Calculated properties

Formula	Space group	Case	Functional	Volume [Å³/atom]	measured
KTaO$_{3}$	#221	biaxially strained by -2.4% in the (001) plane	DFT-PBE	12.5	unstrained KTaO3 (Pm-3m): volume 12.69 Å³/atom (298 K, diffraction)
NaInO$_{2}$	#166	-	PET-OMat-S (machine-learned potential)	12.9	-
WSiC$_{2}$	#156	-	DFT-PBEsol	11.5	-
defect chalcopyrite ZnGa$_{2}$S$_{4}$	-	-	DFT (LDA)	19.8	-